Computed values

crystal; space group; system; functional; result; experiment
monoclinic Cd2Sn2AsP3; C2; temperature: 900, bands: hse06, doping: 19; Boltzmann transport at a constant relaxation time (r²SCAN's bands fitted to HSE06's, with spin-orbit coupling); "n-type Seebeck coefficient S (10¹⁹ cm⁻³, 900 K, CRTA) -147 μV/K; electron conductivity effective mass at 900 K and a carrier concentration of 10¹⁹ cm⁻³ 0.12 m0; n-type complexity factor N_v*K* at 900 K and n = 10¹⁹ cm⁻³ 0.7; n-type PF_max (900 K, τ = 10 fs) 5.1 μW/(cm K²); n-type PF_max (best axis, 900 K, τ = 10 fs) 5.2 μW/(cm K²); n-type PF_best/PF_worst at 900 K and the optimal doping for the best axis 1.0"; -
gamma-CuI; -; gap: HSE06, wavelength: 589, thickness: 500; an independent-particle absorption spectrum (r²SCAN+rVV10, shifted to HSE06's gap); "computed optical absorption edge minus bandgap 0.03 eV; real refractive index (589 nm) 2.42; birefringence at 589 nm 0.000"; refractive index 2.346 (at 589.3 nm)